Calculated properties

Task: estimate the r2SCAN+rVV10 result for TiC2O6 [P21/c].
Answer: mass per unit volume 2.93 g cm⁻³, formation energy ΔE_cp relative to the most competing phases 27 meV atom⁻¹ and cohesive energy E_c 6.18 eV atom⁻¹

Q: What does r2SCAN+U give for ScFeCaO4 [Pnma]?
A: The maximum local magnetic moment is 3.98 Bohr magnetons, the volume magnetization μ_0M is 0.00 T and the FM stabilisation energy against the most favourable competing order is -1 meV per magnetic atom.

Q: What does r2SCAN+rVV10 give for Bi3GaAg3Sc [P4mm]?
A: The mass per unit volume is 9.07 g cm⁻³, the formation energy ΔE_cp relative to the most competing phases is 65 meV atom⁻¹, the cohesive energy E_c is 3.22 eV atom⁻¹ and the density of states at the Fermi level is 0.26 per eV per atom.

Q: What does DFT (r2SCAN) give for W7Si3 [P63/mmc]?
A: The calculated bandgap is 0.00 eV.

Task: estimate the hybrid DFT (HSE06) result for GaAlO3 [R-3].
Answer: calculated direct gap E_g^dir 6.17 eV
In experiments on GaAlO3 (alloy, R-3c), the band gap is 6.45 eV (film, XPS energy-loss onset).

Q: What does r2SCAN+rVV10 give for La2BiS5 [I4/mmm] (remark: the magnetic order is undecided)?
A: The maximum local magnetic moment is 0.19 Bohr magnetons, the volume magnetization μ_0M is 0.00 T, the Fermi-level spin polarization magnitude is 0.00 % and the FM stabilisation energy against the most favourable competing order is -2 meV per magnetic atom.

Q: What does DFT (r2SCAN) give for GaSiO2 [C2]?
A: The net magnetic moment μ is 0.00 Bohr magnetons per atom.

Task: estimate the DFT (r2SCAN) result for SnV3 [Pm-3n].
Answer: volume per atom 15.9 Å³/atom
As measured, SnV3 (Pm-3n) has a volume of 14.99 Å³/atom (diffraction).

Task: estimate the r2SCAN+DMFT at 600 K with a fixed double counting, paramagnetic result for dhcp FeH [P63/mmc] (double counting: fixed, bands: r2scan, kelvin: 600).
Answer: DMFT bandgap E_g in the PM phase 0.0 eV, largest long-lived local moment along one axis in paramagnetic DMFT 1.30 Bohr magnetons and largest instantaneous local magnetic moment along one axis from DMFT 2.13 Bohr magnetons

Task: estimate the r2SCAN+U+rVV10 result for TiCu2O4 [C2/c].
Answer: mass per unit volume 5.15 g cm⁻³ and formation energy ΔE_cp relative to the most competing phases 54 meV atom⁻¹

Task: estimate the r2SCAN+rVV10 result for the (010) surface of Cs2V2As2S [Cmmm].
Answer: surface formation energy 0.12 J/m^2

Task: estimate the DFT (r2SCAN) result for NiSi2O6 [P42/mnm].
Answer: mass per unit volume 4.82 g cm⁻³, formation energy ΔE_cp relative to the most competing phases 134 meV atom⁻¹ and cohesive energy E_c 5.63 eV atom⁻¹

Q: What does DFT (r2SCAN) give for FeNaSe2 [Fddd]?
A: The ΔE_f is -0.76 eV atom⁻¹.

Task: estimate the DFT (r2SCAN) result for Mn2PrSrO5F [P21] (remark: not an altermagnet).
Answer: transport spin polarization for the optimal current direction 0.00 %, largest altermagnetic band splitting 0.00 eV and avg. altermagnetic splitting ΔE_avg 0.000 eV

Task: estimate the r2SCAN+rVV10 result for LaBi3O6 [P-1].
Answer: volume per atom 17.8 Å³/atom

Task: estimate the DFT (r2SCAN) result for FeOsO4 [Cmmm].
Answer: modulus of rigidity (G) 95 GPa and Young's modulus (Y) 248 GPa

Q: What does DFT (r2SCAN) give for RuSrO5 [P6422]?
A: The ΔE_f is -1.50 eV atom⁻¹.

Task: estimate the r2SCAN+U+rVV10 result for MnB2O4 [Pbcn].
Answer: modulus of rigidity (G) 33 GPa and Young's modulus (Y) 88 GPa

Task: estimate the r2SCAN+rVV10 result for Ir2TiO7 [Cmmm].
Answer: volume per atom 12.4 Å³/atom

Q: What does DFT (r2SCAN) give for ordered CaSn0.5Si0.5Te3 [P-1]?
A: The volume per atom is 34.7 Å³/atom.

Q: What does DFT (r2SCAN) give for NbCu3O6 [Ia-3]?
A: The mass per unit volume is 5.82 g cm⁻³, the formation energy ΔE_cp relative to the most competing phases is 101 meV atom⁻¹ and the cohesive energy E_c is 4.89 eV atom⁻¹.

Task: estimate the DFT (r2SCAN) result for Pt3NiCs5 [P-62m].
Answer: volume per atom 40.2 Å³/atom

Task: estimate the r2SCAN+rVV10 result for Ru3MgSb3 [P61].
Answer: net magnetic moment μ 0.00 Bohr magnetons per atom

Q: What does r2SCAN+U give for TiHf2O5 [Pca21]?
A: The ΔE_f is -3.51 eV atom⁻¹.